Task: estimate the HSE06 result for a P-for-O substitution (P(O)) in CsIO3 (R3m) (1 out of 27) (remark: doubtful).
Answer: calculated largest energy gap near the Fermi level 1.689 eV
In the lab, undoped CsIO3 (R3m) shows a band gap of 4.2 eV (powder).

Q: What does PBE give for the magnesium lithium phosphide MgLiP (P-62m)?
A: The lattice parameter a is 6.548 Å and the c lattice constant is 3.854 Å.

Task: estimate the PBEsol result for a neutral Si vacancy (site 3 of 3) in Ge3Si3N8 (Pm) (28-atom cell, from the pure elements).
Answer: E_form 11.64 eV

Task: estimate the r2SCAN result for the (11-20) facet of merenskyite (PdTe2) (t_film = 4.0 Å).
Answer: calculated energy gap 0.00 eV
Measurements on bulk PdTe2 (C6, P-3m1) find a band gap of 0 eV (a metal, no gap).

Task: estimate the PBE result for HfZrNi2Sn2 intermetallic (R3m).
Answer: bulk modulus 124 GPa

Task: estimate the LDA result for neutral interstitial O (O(i)) in cobalt nickel silicide Co3NiSi8 (I4/mmm) (24-atom supercell).
Answer: density of states N(E) averaged over approximately E_F ± 0.4 eV 0.208 states/eV per atom

Task: estimate the PET-MAD-S 1.6+D3(BJ) (machine-learned potential) result for a two-dimensional (2D) nanosheet of Ga2TeSe (P63mc) (layer count 3).
Answer: cleavage energy 0.30 J/m²

Q: What does HSE06 give for the neutral S vacancy (V(S)) (next to 2 Mo and 1 Nb) in a sheet of niobium molybdenum rhenium sulfide NbMoReS6 (27-atom supercell)?
A: The ionization potential is 6.10 eV.

Task: estimate the LDA result for the cobalt nickel boride CoNiB (Ima2).
Answer: density of states N(E) averaged over approximately E_F ± 0.4 eV 1.168 states/eV per atom, spin polarisation in the vicinity of the Fermi level -4.12 % and largest single-site spin moment (m_max) 0.078 Bohr magnetons

Task: estimate the vdW-DF result for neutral interstitial B (B(i)) in tungsten molybdenum nitride WMo3N4 (P-6m2) (32-atom supercell).
Answer: density of states N(E) averaged over approximately E_F ± 0.4 eV 0.437 states/eV per atom

Task: estimate the PBE result for a P-for-C substitution (P(C)) (next to 1 Si and 3 Ti) in TiSiC2 (P63mc) (1 out of 16).
Answer: lattice parameter a 3.252 Å, c lattice constant 10.68 Å, mean dopant–neighbour distance over the 4 closest atoms 2.273 Å and ΔV_atom/V_atom 3.444 %

Task: estimate the HSE06 result for the gallium aluminum arsenide Ga2Al3As5 (Cm).
Answer: calculated largest energy gap near the Fermi level 1.902 eV and calculated gap between the highest occupied and lowest unoccupied levels 1.902 eV

Q: What does PET-OMat-S (machine-learned potential) give for a neutral N vacancy (site 5 of 6) in YSc3In2N6 (Pmm2) (24-atom cell, from the pure elements)?
A: The E_form is 2.08 eV.

Task: estimate the PBEsol result for the (10-10) facet of zinc oxide ZnO (t_film = 5.6 Å).
Answer: calculated minimum direct band gap 1.288 eV
Experiment gives bulk ZnO (P63mc) a band gap of 3.35 eV (300 K).

Q: What does PBEsol give for the (010) facet of Ta2NbCN2 (Amm2) (t_film = 9.2 Å)?
A: The density of states N(E) averaged over approximately E_F ± 0.2 eV is 0.520 states/eV per atom.

Q: What does MACE-MPA-0+D3(BJ) (machine-learned potential) give for the (100) surface of In2O3 (Pbcn) (12.0 Å film)?
A: The specific surface energy is 1.41 J/m².